Task: estimate the LDA result for Sn₂SiGe₃ [No. 156].
Answer: volume per atom 25.8 Å³ per atom

Task: estimate the r2SCAN result for cubic Na₂MoO₄ (+1% biaxial strain in the (001) plane).
Answer: volume per atom 13.5 Å³ per atom
As measured, unstrained Na2MoO4 (Fd-3m) has a volume of 13.50 Å³/atom (298 K, diffraction).

Task: estimate the PBE result for FeAgSnSb [No. 31].
Answer: volume per atom 20.3 Å³ per atom

Q: What does MACE-MPA-0 (machine-learned potential) give for NiPtCd₂Al₈ [No. 10] (-0.75% biaxial strain in the (001) plane)?
A: The volume per atom is 18.4 Å³ per atom.

Q: What does MACE-MPA-0 (machine-learned potential) give for LiGaS₂ [No. 156]?
A: The volume per atom is 20.7 Å³ per atom.
Experiment gives LiGaS2 (Pna21) a volume of 19.90 Å³/atom (diffraction).

Task: estimate the PET-MAD-S 1.6 (machine-learned potential) result for Na₅LiSe₃ [No. 189] (at 2 GPa).
Answer: volume per atom 23.5 Å³ per atom

Task: estimate the RPBE+D3 result for rutile GeO2 [P42/mnm].
Answer: volume per atom 9.7 Å³ per atom
In experiments on GeO2 (P42/mnm), the volume is 9.26 Å³/atom (diffraction).

Q: What does MACE-MPA-0 (machine-learned potential) give for CoFe [No. 164]?
A: The volume per atom is 11.8 Å³ per atom.
Measurements on CoFe (Pm-3m) find a volume of 11.66 Å³/atom (diffraction).

Q: What does WC give for ZrMo₂HfSi₄ [No. 25] (at 4 GPa)?
A: The volume per atom is 15.7 Å³ per atom.

Q: What does LDA give for VMoSe₃Te [No. 156]?
A: The volume per atom is 20.3 Å³ per atom.

Task: estimate the PET-OMAD-S (machine-learned potential) result for WNiSi [No. 38] (at 3 GPa).
Answer: volume per atom 12.0 Å³ per atom

Task: estimate the PBE result for YAl₃O₆ [No. 12] (-3.6% biaxial strain in the (001) plane).
Answer: volume per atom 11.1 Å³ per atom

Task: estimate the MACE-MPA-0 (machine-learned potential) result for Al₂PAs [No. 166] (+2% biaxial strain in the (0001) plane).
Answer: volume per atom 17.6 Å³ per atom

Q: What does PBE give for Tl₂BiSbTe₄ [No. 12]?
A: The volume per atom is 35.2 Å³ per atom.

Q: What does MACE-MPA-0 (machine-learned potential) give for ZrSi₂O₆ [No. 21]?
A: The volume per atom is 17.5 Å³ per atom.

Q: What does PBEsol give for ZnSnN₂ [No. 166]?
A: The volume per atom is 11.1 Å³ per atom.

Q: What does PBE give for TiNb₂MoCo₈ [No. 115] (-2% biaxial strain in the (100) plane)?
A: The volume per atom is 12.1 Å³ per atom.

Task: estimate the r2SCAN result for BaLa₂TiO₆ [No. 155] (at 2 GPa).
Answer: volume per atom 17.3 Å³ per atom

Q: What does PBE+D3(BJ) give for ZnSnO₃ [No. 155]?
A: The volume per atom is 11.8 Å³ per atom.

Task: estimate the r2SCAN result for CdZnO₂ [No. 156] (-1% biaxial strain in the (0001) plane).
Answer: volume per atom 13.9 Å³ per atom

Task: estimate the PBEsol result for AsSbSTe₂ [No. 160].
Answer: volume per atom 26.1 Å³ per atom

Task: estimate the PBE result for Hf₃TiVN₅ [No. 44] (-1% uniaxial strain along [010]) (remark: doubtful).
Answer: volume per atom 10.7 Å³ per atom

Task: estimate the SevenNet-0 (machine-learned potential) result for CrB-type ScSi [No. 63].
Answer: volume per atom 18.1 Å³ per atom

Task: estimate the r2SCAN result for NaSrTa₂O₆ [No. 65].
Answer: volume per atom 12.7 Å³ per atom